Simulation summary

We ran BEEF-vdW on Fe3 Ge2 Sn1 (P6/mmm) (-1% uniaxial strain along [11-20]) and found that its mean atomic volume is 15.6 Å³ per atom.
We ran r²SCAN on K2CdSnS4 (C2) (+1.6% uniaxial strain along [010]) and found that its mean atomic volume is 28.8 Å³ per atom.
We ran vdW-DF2 on Ir1 Ni1 Sr2 (R3m) and found that its mean atomic volume is 32.4 Å³ per atom.
We ran optB88-vdW on Ru1 Sn2 (I4/mcm) (+2% biaxial strain in the (110) plane) and found that its mean atomic volume is 21.5 Å³ per atom. When unstrained Ru1 Sn2 (I4/mcm) is measured, the volume is 19.37 Å³/atom (diffraction).
When La3CuAl3Si2 (P-62m) is calculated with PET-OMat-S (machine-learned potential), the mean atomic volume is 22.0 Å³ per atom.
We ran GGA-PBEsol on rock-salt RbCl (Fm-3m) and found that its mean atomic volume is 35.0 Å³ per atom. Experiment gives RbCl (Fm-3m) a volume of 35.60 Å³/atom (diffraction).
When Ag2 Au1 Cu1 (P4/mmm) is calculated with r2SCAN+D3(BJ), the mean atomic volume is 15.5 Å³ per atom.
We ran spline MEAM (force field) on open-framework Si (Si24) and found that its mean atomic volume is 21.0 Å³ per atom. Experiment gives Si (Fd-3m) a volume of 20.02 Å³/atom (298 K, diffraction).
We ran r²SCAN on La2PdZnAs2O2 (P-4m2) (+1.6% biaxial strain in the (110) plane) and found that its mean atomic volume is 19.1 Å³ per atom.
When LaZn2P2 (I4/mmm) is calculated with r²SCAN, the mean atomic volume is 18.8 Å³ per atom.
We ran DFT-LDA on Ir1 Rh1 W2 (P4/mmm) and found that its mean atomic volume is 14.3 Å³ per atom.
We ran r2SCAN+SOC on Au1 Ta1 (Cmme) (at 5 GPa) and found that its mean atomic volume is 17.1 Å³ per atom.
When Ga2NP (R3m) (+2% uniaxial strain along [1-100]) is calculated with r²SCAN, the mean atomic volume is 15.8 Å³ per atom.
When Co1 Cr1 Mn1 Si1 (F-43m) is calculated with SevenNet-0 (machine-learned potential), the mean atomic volume is 11.3 Å³ per atom.
We ran PET-OMat-S (machine-learned potential) on Al1 Hf1 Rh2 (Fm-3m) and found that its mean atomic volume is 15.7 Å³ per atom.
We ran DFT-LDA on Cl6 K2 S1 (Fm-3m) and found that its mean atomic volume is 22.6 Å³ per atom.
We ran r²SCAN on O4 Sn2 Ti1 (P-3m1) and found that its mean atomic volume is 16.8 Å³ per atom.
We ran OFR2 on Cu1 O2 Se1 Sr2 (P4/mmm) and found that its mean atomic volume is 17.4 Å³ per atom.
We ran PET-MAD-S 1.6 (machine-learned potential) on Al2 Ge1 Mg1 N4 (I-4) and found that its mean atomic volume is 11.0 Å³ per atom.
When Mg2Sc2Ni (Fmmm) is calculated with HSE12s (remark: doubtful: the k-mesh, or the interpolation on it, may be too coarse), the mean atomic volume is 20.5 Å³ per atom.
We ran BEEF-vdW on Li4 Ta3 W3 (Amm2) and found that its mean atomic volume is 16.7 Å³ per atom.
We ran r²SCAN on Zr2WGe2Si4 (C222) and found that its mean atomic volume is 15.9 Å³ per atom.
We ran HSE on Ga2 Pt1 Rh3 (P-3m1) and found that its mean atomic volume is 13.9 Å³ per atom.
We ran r²SCAN on Mg6 Nb2 Pb3 Ti1 (C2/m) and found that its mean atomic volume is 20.4 Å³ per atom.